compound & symmetry & case & measured & functional & remark & result \\
\hline
SbTaBi2I2 & P-6m2 & - & - & LDA (VWN) & - & density of states within about 0.2 eV of the Fermi energy 0.708 states/eV per atom \\
TiMoS$_{4}$ & P2/m & ε$_{biax}$ = +2% in the (001) plane & - & DFT (LDA) & - & density of states within about 0.2 eV of the Fermi energy 0.578 states/eV per atom; energy difference ΔE with respect to the unstrained lattice 8.889 meV atom⁻¹; ⟨σ$_{∥}$⟩ (tension positive) 3.728 GPa \\
In$_{3}$GaSe$_{4}$ & Cmmm & ε = +3% along [001], all other strain components zero & - & DFT-PBEsol & - & density of states within about 0.2 eV of the Fermi energy 0.402 states/eV per atom; axial stress under uniaxial loading (tensile positive) 2.186 GPa \\
B32 NaIn & - & - & - & PBE+D3(BJ) & - & density of states within about 0.2 eV of the Fermi energy 0.223 states/eV per atom; mean Fermi speed 7.393 10⁵ m/s \\
ZrCrN$_{2}$ & P-6m2 & - & - & DFT-PBEsol & doubtful & density of states within about 0.2 eV of the Fermi energy 0.444 states/eV per atom \\
HfWN$_{2}$ & P-6m2 & ε$_{biax}$ = +3% in the (0001) plane & - & DFT-r2SCAN & - & density of states within about 0.2 eV of the Fermi energy 0.328 states/eV per atom; mean Fermi speed 3.138 10⁵ m/s; ⟨σ$_{∥}$⟩ (tension positive) 15.80 GPa \\
Hf$_{2}$ZrTi$_{2}$N$_{5}$ & Imm2 & (100)-plane biaxial strain: +1.6%, cell clamped out of plane & - & DFT-PBE & - & density of states within about 0.2 eV of the Fermi energy 0.417 states/eV per atom; energy difference ΔE with respect to the unstrained lattice 10.48 meV atom⁻¹; ⟨σ$_{∥}$⟩ (tension positive) 9.360 GPa \\
Na$_{2}$Ni$_{2}$CS & P4mm & - & - & DFT-r2SCAN & - & density of states within about 0.2 eV of the Fermi energy 0.415 states/eV per atom \\
CdIn$_{2}$GeO$_{6}$ & P-6m2 & - & - & PW91 & - & density of states within about 0.2 eV of the Fermi energy 0.086 states/eV per atom \\
WNb & Pm-3m & at p = 4 GPa & - & DFT-PBEsol & - & density of states within about 0.2 eV of the Fermi energy 0.553 states/eV per atom; mean Fermi speed 8.609 10⁵ m/s \\
Ti$_{2}$MoN$_{3}$ & P-3m1 & - & - & DFT-PBE & - & density of states within about 0.2 eV of the Fermi energy 0.509 states/eV per atom \\
CsB3C5 & Amm2 & - & - & DFT-r2SCAN & - & density of states within about 0.2 eV of the Fermi energy 0.170 states/eV per atom \\
NbMoN$_{2}$ & P-3m1 & - & - & rSCAN & - & density of states within about 0.2 eV of the Fermi energy 0.387 states/eV per atom; mean Fermi speed 6.203 10⁵ m/s \\
ZrSeTe & - & 2D form & - & DFT-PBE & - & density of states within about 0.2 eV of the Fermi energy 0.214 states/eV per atom \\
Ga$_{3}$AlPBi$_{3}$ & Cm & lattice parameters set to Ga$_{3}$AlPSb$_{3}$ values & - & WC & - & density of states within about 0.2 eV of the Fermi energy 0.069 states/eV per atom \\
HfNb$_{3}$Si$_{4}$ & Pm & [100] axis strained uniaxially by +1.2% & - & DFT (LDA) & - & density of states within about 0.2 eV of the Fermi energy 0.533 states/eV per atom \\
ZrTiSi$_{4}$ & F222 & [100] axis strained uniaxially by +2.4% & - & DFT-PBE & - & density of states within about 0.2 eV of the Fermi energy 0.355 states/eV per atom; energy difference ΔE with respect to the unstrained lattice 7.068 meV atom⁻¹; axial stress under uniaxial loading (tensile positive) 6.075 GPa \\
W6NiZn & Pm-3 & on the lattice of Ta6NiZn & - & DFT-PBE & - & density of states within about 0.2 eV of the Fermi energy 0.924 states/eV per atom \\
ZrTi$_{3}$Si$_{3}$Ge & Pm & ε$_{biax}$ = -1.2% in the (001) plane & - & DFT-r2SCAN & - & density of states within about 0.2 eV of the Fermi energy 0.278 states/eV per atom; energy difference ΔE with respect to the unstrained lattice 4.176 meV atom⁻¹; ⟨σ$_{∥}$⟩ (tension positive) -3.433 GPa \\
MoAg & Cmmm & - & - & DFT-PBEsol & - & density of states within about 0.2 eV of the Fermi energy 0.700 states/eV per atom; mean Fermi speed 5.560 10⁵ m/s \\
gamma-TiCu & P4/nmm & at 3 GPa & TiCu (P4/nmm) at ambient pressure: melting point = 1244 K (differential scanning calorimetry) & DFT-PBEsol & - & density of states within about 0.2 eV of the Fermi energy 0.584 states/eV per atom; mean Fermi speed 3.861 10⁵ m/s; melting temperature T$_{m}$ 1275 K \\
monoclinic barium bismuthate & C2/m & ε$_{biax}$ = +1.2% in the (010) plane & - & DFT-PBEsol & - & density of states within about 0.2 eV of the Fermi energy 0.036 states/eV per atom; energy difference ΔE with respect to the unstrained lattice 2.819 meV atom⁻¹; ⟨σ$_{∥}$⟩ (tension positive) 2.473 GPa \\
B2AsN & R3m & - & - & DFT-PBEsol & - & density of states within about 0.2 eV of the Fermi energy 0.071 states/eV per atom \\
MnNiSSe & - & sheet & - & DFT-r2SCAN & - & density of states within about 0.2 eV of the Fermi energy 0.442 states/eV per atom \\
BaSrNb$_{2}$O$_{6}$ & Fm-3m & - & - & DFT-PBE & - & density of states within about 0.2 eV of the Fermi energy 0.238 states/eV per atom \\
1T-molybdenum disulfide & P-3m1 & - & - & DFT-PBE & - & density of states within about 0.2 eV of the Fermi energy 0.417 states/eV per atom \\
SrCaRu$_{2}$O$_{6}$ & P4/mmm & - & - & vdW-DF-cx & doubtful & density of states within about 0.2 eV of the Fermi energy 0.660 states/eV per atom; DOS spin polarization near E$_{F}$ 10.27 % \\
Co$_{2}$NiIn & I4/mmm & ε$_{biax}$ = +2.4% in the (001) plane & - & DFT-r2SCAN & - & density of states within about 0.2 eV of the Fermi energy 0.803 states/eV per atom; mean Fermi speed 3.449 10⁵ m/s; DOS spin polarization near E$_{F}$ -58.51 %; maximum spin magnetic moment on a single atom 1.826 μB \\
A15 Nb$_{3}$Pb & - & - & - & DFT-PBE & - & density of states within about 0.2 eV of the Fermi energy 1.367 states/eV per atom \\
γ′-trinickel aluminide & - & [001] axis strained uniaxially by +1.6% & unstrained Ni3Al (cubic Cu3Au type (L1_2), Pm-3m): ordered moment = 0.075 μB (for Ni, magnetisation) & DFT-PBEsol & - & density of states within about 0.2 eV of the Fermi energy 0.914 states/eV per atom; mean Fermi speed 2.374 10⁵ m/s; DOS spin polarization near E$_{F}$ -38.58 %; maximum spin magnetic moment on a single atom 0.237 μB; energy difference ΔE with respect to the unstrained lattice 1.188 meV atom⁻¹; axial stress under uniaxial loading (tensile positive) 2.269 GPa \\
AuIn & P4/mmm & - & - & PW91 & - & density of states within about 0.2 eV of the Fermi energy 0.408 states/eV per atom \\
HfOTe & P3m1 & - & - & LAK & - & density of states within about 0.2 eV of the Fermi energy 0.147 states/eV per atom \\